[GGA-PBE] TiSi (100) (Cmmm), t_film = 16.3 Å (remark: doubtful): density of states within about 0.2 eV of the Fermi energy = 0.581 states/eV per atom
[SevenNet-0 (machine-learned potential)] Co3NiPd4 (R-3m): enthalpy of formation = 0.09 eV per atom
[GGA-PBEsol] Hf4C3N (11-20) (R-3m), t_film = 8.2 Å (remark: doubtful: it includes the strain energy of another functional's geometry): γ_surf = 3.78 J/m2
[GGA-PBEsol] ScGaZnO4 (R3m), Cd_Sc, on 1 of 4 sublattice sites: lattice parameter a = 3.291 Å, lattice constant c = 25.64 Å, average nearest-neighbor distance at the 6-coordinate dopant site = 2.276 Å, relative change in volume per atom = 1.572 %
[DFT-LDA] KMnFeAs2 (Cmme), (110) surface, 9.7 Å film: magnetic moment per atom = 0.65 Bohr magnetons per atom
[r2SCAN meta-GGA] ordered Sc0.5In0.5N (010) (Pmmn), t_film = 9.2 Å: γ_surf = 1.10 J/m2
[GGA-PBE] ordered Mo0.5W0.5O3 (P4mm), Nb_Mo, on 1 of 4 sublattice sites: lattice parameter a = 5.354 Å, lattice constant c = 4.075 Å, average nearest-neighbor distance at the 5-coordinate dopant site = 1.937 Å, relative change in volume per atom = 1.049 %
[PBE+D3] Ge3C (11-20) (P3m1), t_film = 8.9 Å: IP = 4.58 eV
[GGA-PBEsol] Ti2Ru3RhAl2 (P4/mmm), Au_Rh, on 1 of 4 sublattice sites: lattice parameter a = 3.052 Å, lattice constant c = 11.98 Å, average nearest-neighbor distance at the 14-coordinate dopant site = 2.866 Å, relative change in volume per atom = 1.033 %
[PBE+D3(BJ)] CuGaI4 (C2/m): lattice parameter a = 13.51 Å, unit cell dimension b = 3.982 Å, lattice constant c = 6.911 Å, crystallographic density D_x = 5.808 g/cm³, mean nearest-neighbour distance = 2.804 Å, β (conventional cell) = 99.68 deg
[r2SCAN meta-GGA] AuCrO2 (R-3m): largest on-site spin moment = 2.909 Bohr magnetons
[r2SCAN meta-GGA] Ta2NbN3 (10-10) (P-62c), t_film = 13.6 Å: work function φ = 4.53 eV
[PBE+D3(BJ)] Ta2W2S5Se3 (Cm), S_Se[0] (site 1 of 3), 24-atom supercell: density of states within about 0.4 eV of the Fermi energy = 0.431 states/eV per atom
[r2SCAN meta-GGA] HfSiO4 (I4_1md) (remark: doubtful: the cell and its end members may not have kept one structure): mixing energy relative to SiO2 and HfO2 in the P42/mnm structure = 174.5 meV/atom
[SevenNet-l3i5+D3(BJ) (machine-learned potential)] MgSn5O6 (Pmm2), isolated sheet, layer count 1 (remark: doubtful: it relaxed to a cell whose proportions differ from the given one's by over 8%): energy of cleavage = 0.40 J/m2
[GGA-PBEsol] Pd3Pt2NiSi3 (Pm): enthalpy of formation = -0.73 eV per atom
[PBE+D3(BJ)] MgO (001), t_film = 12.7 Å: conduction band minimum below the vacuum level = 1.62 eV [expt.: MgO (Fm-3m): electron affinity 0.85 eV]
[GGA-PBE] vacancy-ordered double perovskite Cs2PbCl6: lattice parameter a = 10.82 Å [expt.: a = 10.415 Å (experimental value quoted from earlier work)]
[GGA-PBEsol] orthorhombic PtSi (Pnma), (001) surface, 8.9 Å film: mean nearest-neighbour distance = 2.398 Å, film thickness (nucleus to nucleus) = 7.840 Å, shortest nearest-neighbor distance = 2.372 Å
[r2SCAN meta-GGA] Ti2Ga (10-10) (P6_3/mmc), t_film = 15.5 Å: work function φ = 3.94 eV
[HSE06 hybrid DFT] PtPdTe4 (001) (P2_1/c), t_film = 6.6 Å: conduction band minimum below the vacuum level = 4.64 eV
[LAK] BaPbTiSnO6 (Pm): electron band mass = 0.60 m_0
[GGA-PBE] Ti2MoSi6 (001) (C222), t_film = 19.6 Å: γ_surf = 1.93 J/m2
[LDA+U] Cr2F3Cl3 (R3): volume = 16.2 Å³ per atom